Simulation summary

Calculations on YRh3B2 (space group P6/mmm) (no spin) with r²SCAN yield a modulus of rigidity of 113 GPa and an E of 291 GPa.

With GGA-PBE, we obtain for KLi$_2$Sb (space group Pmmn) a formation energy of -0.58 eV per atom.

Calculations on Sc$_2$SnH$_2$ (space group I4/mmm) with r²SCAN yield a formation energy of -0.73 eV per atom.

With r²SCAN, we obtain for MgGe$_2$Se$_3$ (space group P$\bar{3}$m1) a net magnetic moment μ of 0.00 μB per atom.

Calculations on Li2Pd2O5 (space group P21/m) with r²SCAN yield a V/N of 10.8 Å3/atom.

Calculations on KGe$_2$N$_3$ (space group Pbcn) with r²SCAN yield a clamped-ion permittivity ε$_∞$ computed with the r2SCAN functional of 4.90.

With r²SCAN, we obtain for Ti$_2$MnCu (space group P4/mmm) a formation energy of -0.13 eV per atom.

With r²SCAN, we obtain for LiRhAl$_2$ (space group Fm$\bar{3}$m) a net magnetic moment μ of 0.00 μB per atom.

Calculations on Ti4Fe3Ir (space group Im-3m) with r²SCAN yield a formation energy of -0.44 eV per atom.

With r²SCAN, we obtain for MnCoB$_2$ (space group Pmc2$_1$) a net magnetic moment μ of 0.58 μB per atom. As measured, Co0.5Mn0.5B (alloy, Pnma) has a saturation moment per atom of 0.4245 μB (VSM).

With r²SCAN, we obtain for Mn$_{13}$Fe$_4$Co$_3$B$_{19}$ (space group P1) a calculated E$_g$ of 0.00 eV.

Calculations on Ba$_3$BiAs (space group R$\bar{3}$) with r²SCAN yield a net magnetic moment μ of 0.00 μB per atom.